Computed values

oxygen [No. 92], at 6 GPa / rVV10 / maximum local spin moment 0.633 μB
Pt$_{5}$Sc [No. 191] / vdW-DF-cx / density of electronic states g(E) within roughly 0.2 eV on either side of the Fermi level 0.758 states/eV per atom
K2NiF4-type Ca2SiO4 [I4/mmm], at 16 GPa / DFT (PBEsol) / directionally averaged hole effective mass (harmonic mean) 1.025 m0
Mo$_{5}$Nb$_{4}$Ta [No. 123] / PET-OMat-S (machine-learned potential) / enthalpy of formation -0.11 eV atom⁻¹
GaIn$_{3}$P$_{4}$ [No. 166], at 3 GPa / DFT (PBEsol) (remark: doubtful) / density of electronic states g(E) within roughly 0.2 eV on either side of the Fermi level 0.459 states/eV per atom
chalcopyrite CuGaS2 [I-42d], -3% uniaxial strain along [110] / PBEsol+D3 / directionally averaged hole effective mass (harmonic mean) 0.399 m0; vs expt.: unstrained CuGaS2 (I-42d): hole mass 0.69 m_e (single crystal, Hall-effect analysis)
La$_{6}$GeAs$_{2}$ [No. 38] / DFT-LDA / calculated band gap 0.00 eV
Ga$_{2}$SiO$_{5}$ [No. 62], at 3 GPa / HSE06 hybrid DFT / calculated lowest direct band-gap energy E$_{dir}$ 5.653 eV
tungsten dinitride [No. 166] / HSE06 hybrid DFT / calculated band gap 0.00 eV
MnAlSbS [R3m] / r2SCAN meta-GGA (remark: not the ground state) / magnetic moment per atom 1.25 μB/atom
CuZrGe$_{2}$ [No. 129] / r2SCAN meta-GGA / volume 16.5 Å3/atom
K2TiN2 [P-3m1] / WC / density of electronic states g(E) within roughly 0.2 eV on either side of the Fermi level 0.450 states/eV per atom
Ag$_{2}$Ni$_{4}$Mg$_{5}$Li$_{7}$ [No. 8], +0.5% biaxial strain in the (001) plane / HSE06 hybrid DFT / calculated band gap 0.00 eV
AgGdS$_{2}$ [No. 166] / MACE-MPA-0 (machine-learned potential) / volume 22.0 Å3/atom; vs expt.: AgGdS2 (P21): volume 22.65 Å³/atom (diffraction)
Nb$_{2}$Ta$_{2}$CN$_{3}$ [No. 8] / DFT (PBEsol) / calculated band gap 0.00 eV
Sn$_{4}$CuPd [No. 123] / HSE06 hybrid DFT / bulk modulus B 77 GPa
AgNiCuAl [Pmmm] / EAM (force field) (remark: doubtful: it relaxed to a cell whose proportions differ from the given one's by over 8%) / lowest ω$_{opt}$(Γ) (< 0 if imaginary) 115.6 cm^-1
TiSi2-type titanium digermanide, -1.5% uniaxial strain along [010] / PET-MAD-S 1.6 (machine-learned potential) / volume 15.7 Å3/atom; vs expt.: unstrained TiGe2 (Fddd): volume 15.97 Å³/atom (diffraction)
Pt$_{2}$Sn$_{3}$Se$_{10}$ [No. 164], -2% biaxial strain in the (0001) plane / HSE06+D3(BJ) / calculated band gap 0.21 eV
InGa3Al3As7 [R3m], -2.25% biaxial strain in the (0001) plane / r²SCAN+D4 / directionally averaged hole effective mass (harmonic mean) 0.268 m0 / E$_{strain}$ 12.65 meV atom⁻¹ / mean in-plane stress σ$_{∥}$ (positive = tensile) -3.997 GPa
Cu$_{8}$Fe [No. 139] / SevenNet-0 (machine-learned potential) / lowest ω$_{opt}$(Γ) (< 0 if imaginary) 128.6 cm^-1
Ni$_{3}$CaSi$_{2}$ [No. 191] / r²SCAN+rVV10 (remark: doubtful: it includes the strain energy of another functional's geometry) / enthalpy of formation -0.60 eV atom⁻¹
SiSb$_{4}$Se$_{7}$ [No. 164] / BEEF-vdW / effective mass of electrons 0.18 m0
NiB2SiO6 [R-3] / r2SCAN meta-GGA / maximum local spin moment 1.713 μB
fluorite-type SiO2 [Fm-3m] / RPA@r²SCAN / enthalpy of formation -1.76 eV atom⁻¹; vs expt.: SiO2 (alpha, P3121): formation enthalpy -910.94 kJ/mol (298 K)
CoCu2Al2 [I4/mmm] / EAM (force field) / second-order elastic constant C$_{44}$ 55.97 GPa / VRH Poisson's ratio 0.342 / speed of sound (longitudinal, polycrystalline) 4.882 km s⁻¹ / polycrystalline transverse sound velocity 2.390 km s⁻¹ / Debye temperature (elastic) 333.8 K
Mn$_{6}$CrTi$_{5}$ [No. 71], -3% uniaxial strain along [010] / r2SCAN meta-GGA / lattice parameter a 4.186 Å / lattice parameter b 5.693 Å / c 12.49 Å / density ρ 6.926 g/cc / average nearest-neighbor distance 2.483 Å / shortest Ti nearest-neighbour distance 2.488 Å
CH$_{2}$ClI [No. 33] / PET-MAD-S 1.6+D3(BJ) (machine-learned potential) / volume 19.8 Å3/atom; vs expt.: volume 20.71 Å³/atom (180 K, diffraction)
InMn$_{5}$ [No. 65] / PBEsol+DMFT / maximum PM-phase persistent d-shell moment 3.194 μB / largest instantaneous d-shell magnetic moment 3.420 μB
RuVTa$_{6}$ [No. 139] / WC / density of electronic states g(E) within roughly 0.2 eV on either side of the Fermi level 0.957 states/eV per atom
niobium dioxide [No. 225] / r2SCAN meta-GGA (remark: doubtful: a missing or small moment may come from starting with too little spin, or none) / enthalpy of formation -2.54 eV atom⁻¹; vs expt.: NbO2 (I41/a): formation enthalpy -796.2 kJ/mol, or -2.751 eV/atom (298 K)
β-tellurium trioxide, -0.8% uniaxial strain along [0001] / SG4 / directionally averaged hole effective mass (harmonic mean) 2.667 m0 / E$_{strain}$ 0.447 meV atom⁻¹ / uniaxial stress σ (positive in tension) -1.480 GPa